{"compound": "LaNiSn", "space_group": "P6_3/mmc", "method": "DFT-r2SCAN", "remark": "doubtful: it relaxed to a cell whose proportions differ from the given one's by over 8%", "density of states within about 0.2 eV of the Fermi energy [states/eV per atom]": 1.218}
{"compound": "ordered Mg0.2Zn0.8O", "space_group": "Immm", "system": "biaxially strained by +2% in the (001) plane, cell otherwise fixed", "measured": "Mg0.2Zn0.8O (wurtzite, P63mc): band gap 3.58 eV (film, 300 K, UV-Vis transmittance and reflectance)", "method": "DFT-HSE06", "theoretical VBM–CBM gap [eV]": 2.84}
{"compound": "B4P3Sb", "space_group": "Amm2", "method": "DFT-PBEsol", "cell volume per atom [A^3/atom]": 13.1}
{"compound": "RbMgBiCl6", "space_group": "P312", "method": "MACE-MPA-0 (machine-learned potential)", "cell volume per atom [A^3/atom]": 34.2}